## Mg2CrO4 [I4/mmm], on the lattice of Cd2CrO4
revPBE+U results
magnetization M: 0.29 μB/atom

## B2 CaTl, shear strain of +2.25% between the [001] and [110] directions
PBE+D3(BJ) results
lowest q = 0 optical phonon frequency ν_opt (minus sign if imaginary): 131.5 cm⁻¹

## CuFeLi2O4 [#119], -0.5% strain applied along the [001] axis
PBEsol results
magnetization M: 0.47 μB/atom

## MnFeCo [P3m1], +1.6% uniaxial strain along [11-20]
MACE-MPA-0 (machine-learned potential) results
ΔE vs. the undeformed cell: 1.485 meV/atom
uniaxial stress (tension positive): 2.574 GPa

## Co3Cu3FeNb [#115], -3.6% strain applied along the [001] axis
PBEsol results
density of electronic states g(E) within roughly 0.2 eV on either side of the Fermi level: 0.605 states/eV per atom
spin polarization near the Fermi level: -69.46 %
maximum spin magnetic moment on a single atom: 2.797 μB
ΔE vs. the undeformed cell: 7.317 meV/atom
uniaxial stress (tension positive): -5.191 GPa

## HfIn3N4 [Pm-3m]
GFN1-xTB (tight binding) results
lowest q = 0 optical phonon frequency ν_opt (minus sign if imaginary): -196.1 cm⁻¹

## Ag2Si2Sr [#139], (001) in-plane biaxial strain of +2%, no out-of-plane cell relaxation
PBEsol results
density of electronic states g(E) within roughly 0.2 eV on either side of the Fermi level: 0.309 states/eV per atom
ΔE vs. the undeformed cell: 8.176 meV/atom
average in-plane stress (tensile positive): 3.223 GPa

## CuInO4Sc2 [#187], constrained to the InCuGa2O4 lattice
MACE-MPA-0 (machine-learned potential) results
incompressibility: 206 GPa

## SnSiO4 [P21]
PBEsol results
remark: doubtful
hole conductivity effective mass (directional harmonic mean): 4.828 m_0

## B3InN4 [#215]
PET-MAD-S 1.6 (machine-learned potential) results
empirical Vickers hardness estimate: 19.81 GPa
polycrystalline longitudinal sound velocity: 9.397 km s⁻¹
polycrystalline transverse sound velocity: 5.002 km s⁻¹
θD from the mean sound velocity: 830.3 K

## Pd3Fe [P4/mmm]
MACE-MPA-0 (machine-learned potential) results
remark: not the ground state
formation energy: -0.10 eV atom⁻¹
experiment: Pd3Fe (Pm-3m): formation enthalpy = -63.99 kJ/mol (high-temperature direct synthesis calorimetry)

## zinc-blende InP, shear strain of +1.2% between the [110] and [001] directions
PET-OMAD-S (machine-learned potential) results
lowest q = 0 optical phonon frequency ν_opt (minus sign if imaginary): 294.2 cm⁻¹